Computed values

r²SCAN+rVV10 run on Y3InTe2 in Immm, #71 finished: average volume per atom = 29.3 Å³ per atom
rev-vdW-DF2 run on BaIrIn4 in Pmma, #51 finished: average volume per atom = 25.5 Å³ per atom; vs experimental value: volume = 25.03 Å³/atom (273 K, diffraction)